MACE-MPA-0 (machine-learned potential) run on InNbO4 [Cmmm] finished: volume per atom = 13.0 Å³ per atom [measured: InNbO4 (P2/c): volume = 11.96 Å³/atom (diffraction)]
PET-OMat-S+D3(BJ) (machine-learned potential) run on orthorhombic InGa2P3 [No. 21] finished: ΔHf = -0.31 eV/atom
PBE+D3(BJ) run on PbSnAs2 [R3m], on the lattice of PbGeAs2 finished: mean NN distance = 2.626 Å, average distance from the Sn site to its 4 nearest neighbors = 2.608 Å
SCAN run on rhombohedral NaBS2 [No. 160] (remark: doubtful) finished: harmonic average of the effective mass of holes over crystal directions = 0.800 mₑ